Calculated properties

Zn3Sn2Te5 [C2/m] by DFT (PBEsol) (remark: without LO-TO splitting) => highest phonon wavenumber at q = 0 (without LO–TO splitting) 141 cm-1
La-In-Ga compound La3In2Ga [P-3m1, trigonal] by hybrid DFT (HSE06) (remark: without LO-TO splitting) => highest phonon wavenumber at q = 0 (without LO–TO splitting) 147 cm-1
hafnium ruthenium boride HfRu2B2 [I4/mmm, tetragonal], at 12 GPa by DFT (PBEsol) (remark: without LO-TO splitting) => highest phonon wavenumber at q = 0 (without LO–TO splitting) 657 cm-1
SnZn4Se4Te [R3m] by rVV10 (remark: without LO-TO splitting) => highest phonon wavenumber at q = 0 (without LO–TO splitting) 226 cm-1
KSe8 [I-4m2] by hybrid DFT (HSE06) (remark: without LO-TO splitting) => highest phonon wavenumber at q = 0 (without LO–TO splitting) 276 cm-1
copper zinc aluminum sulfide CuZn2AlS4 [I-42m, tetragonal] by PET-OMAD-S (machine-learned potential) (remark: without LO-TO splitting) => highest phonon wavenumber at q = 0 (without LO–TO splitting) 426 cm-1
GaGeSb [P-3m1] by DFT-LDA (remark: without LO-TO splitting) => highest phonon wavenumber at q = 0 (without LO–TO splitting) 252 cm-1
Au-Cd-Cu-Zn compound AuCdCuZn [F-43m, cubic] by DFT (PBEsol) (remark: without LO-TO splitting) => highest phonon wavenumber at q = 0 (without LO–TO splitting) 167 cm-1
Bi2O2Se [I4/mmm, tetragonal], +3% isotropic strain within the (100) plane by DFT-LDA (remark: without LO-TO splitting) => highest phonon wavenumber at q = 0 (without LO–TO splitting) 432 cm-1
magnesium yttrium oxide MgY3O [Pmmm, orthorhombic] by SevenNet-l3i5 (machine-learned potential) (remark: without LO-TO splitting) => highest phonon wavenumber at q = 0 (without LO–TO splitting) 345 cm-1
CaScCu2Ge2 [P-3m1] by DFT (r2SCAN) (remark: without LO-TO splitting) => highest phonon wavenumber at q = 0 (without LO–TO splitting) 250 cm-1
pyrochlore Lu2V2O7, uniaxial [110] strain of +2.4% by DFT (r2SCAN) (remark: without LO-TO splitting) => highest phonon wavenumber at q = 0 (without LO–TO splitting) 764 cm-1
Hf-Co-Zn compound HfCo3Zn2 [P4/mmm, tetragonal] by DFT (PBEsol) (remark: without LO-TO splitting) => highest phonon wavenumber at q = 0 (without LO–TO splitting) 248 cm-1
C3H12GaN [R3m] by PET-MAD-S 1.6+D3(BJ) (machine-learned potential) (remark: without LO-TO splitting) => highest phonon wavenumber at q = 0 (without LO–TO splitting) 3109 cm-1
Cr-Au compound CrAu5 [P4/mmm, tetragonal] by DFT (r2SCAN) (remark: not the ground state; without LO-TO splitting) => highest phonon wavenumber at q = 0 (without LO–TO splitting) 210 cm-1
Nb8AsP7 [Cmm2, orthorhombic], at 6 GPa by SevenNet-0 (machine-learned potential) (remark: without LO-TO splitting) => highest phonon wavenumber at q = 0 (without LO–TO splitting) 350 cm-1
PbZn3SSe3 [Pmm2, orthorhombic], in the PbCd3SSe3 lattice by DFT (PBEsol) (remark: without LO-TO splitting) => highest phonon wavenumber at q = 0 (without LO–TO splitting) 213 cm-1
V-Zn-Al-Ga compound V3Zn6Al2Ga [C2/m, monoclinic], at 8 GPa by DFT (r2SCAN) (remark: without LO-TO splitting) => highest phonon wavenumber at q = 0 (without LO–TO splitting) 388 cm-1
barium calcium silver arsenide BaCaAg2As2 [P-3m1, trigonal], +2% isotropic strain within the (11-20) plane by DFT (r2SCAN) (remark: without LO-TO splitting) => highest phonon wavenumber at q = 0 (without LO–TO splitting) 191 cm-1
In3GaP2Sb2 [R3m, rhombohedral], +1.2% isotropic strain within the (0001) plane by SevenNet-0 (machine-learned potential) (remark: without LO-TO splitting) => highest phonon wavenumber at q = 0 (without LO–TO splitting) 337 cm-1
δ1-MoN, shear strain of +2.25% between the [1-100] and [11-20] directions by DFT (PBEsol) (remark: without LO-TO splitting) => highest phonon wavenumber at q = 0 (without LO–TO splitting) 516 cm-1
TiIrCoIn [F-43m], on the lattice of ScIrCoIn by SevenNet-l3i5 (machine-learned potential) (remark: without LO-TO splitting) => highest phonon wavenumber at q = 0 (without LO–TO splitting) 157 cm-1
vanadium copper nitride V3CuN [Pm-3m, cubic] by hybrid DFT (HSE06) (remark: without LO-TO splitting) => highest phonon wavenumber at q = 0 (without LO–TO splitting) 788 cm-1
HgSiF6 [R-3], on the lattice of HgGeF6 by PBEsol+D3 (remark: without LO-TO splitting) => highest phonon wavenumber at q = 0 (without LO–TO splitting) 687 cm-1
rhombohedral BiFeO3 [R3c], -0.5% uniaxial strain along [0001] by hybrid DFT (HSE06) (remark: without LO-TO splitting) => highest phonon wavenumber at q = 0 (without LO–TO splitting) 675 cm-1 [observed: unstrained BiFeO3 (rhombohedral R3c): highest zone-centre phonon = 525 cm⁻¹ (bulk sample, E mode, Raman spectroscopy)]
SOCl2 [P21/m], at 2 GPa by r2SCAN+D3(BJ) (remark: without LO-TO splitting) => highest phonon wavenumber at q = 0 (without LO–TO splitting) 1247 cm-1
InAlSe3 [R32] by PET-OMAD-S (machine-learned potential) (remark: without LO-TO splitting) => highest phonon wavenumber at q = 0 (without LO–TO splitting) 295 cm-1
YCu2GeSi [I4mm, tetragonal] by DFT (PBEsol) (remark: without LO-TO splitting) => highest phonon wavenumber at q = 0 (without LO–TO splitting) 386 cm-1
Ta-Fe-Co-Pb compound TaFeCoPb [F-43m, cubic] by DFT (PBEsol) (remark: without LO-TO splitting) => highest phonon wavenumber at q = 0 (without LO–TO splitting) 202 cm-1
zinc tin oxide Zn6SnO8 [Fm-3m, cubic] by PET-OMAD-S (machine-learned potential) (remark: without LO-TO splitting) => highest phonon wavenumber at q = 0 (without LO–TO splitting) 571 cm-1
L12 Pt3Sn by PET-OMat-S (machine-learned potential) (remark: without LO-TO splitting) => highest phonon wavenumber at q = 0 (without LO–TO splitting) 167 cm-1
B-type Sc2O3 [C2/m], -0.75% uniaxial strain along [001] by DFT (PBEsol) (remark: without LO-TO splitting) => highest phonon wavenumber at q = 0 (without LO–TO splitting) 679 cm-1 [observed: unstrained Sc2O3 (Ia-3): highest zone-centre phonon = 669 cm⁻¹ (powder, Raman)]